Within MACE-MPA-0 (machine-learned potential), KYHf2Se6 (Amm2) (remark: without LO-TO splitting) is found to have an ω_max(Γ) of 224 cm⁻¹. Ti2NbCAs2 (P3m1) was studied in SevenNet-l3i5 (machine-learned potential) (remark: without LO-TO splitting), where its ω_max(Γ) equals 540 cm⁻¹. MgHgZnTe3 (P3m1) (under biaxial strain of -3% in the (0001) plane) was studied in DFT-PBE (remark: without LO-TO splitting), where its ω_max(Γ) equals 265 cm⁻¹. Within DFT-r2SCAN, WC-type molybdenum phosphide (under biaxial strain of -3% in the (10-10) plane) (remark: without LO-TO splitting) is found to have an ω_max(Γ) of 437 cm⁻¹. As measured, unstrained MoP (P-6m2) has a highest zone-centre phonon of 409 cm⁻¹ (single crystal, Raman at room temperature).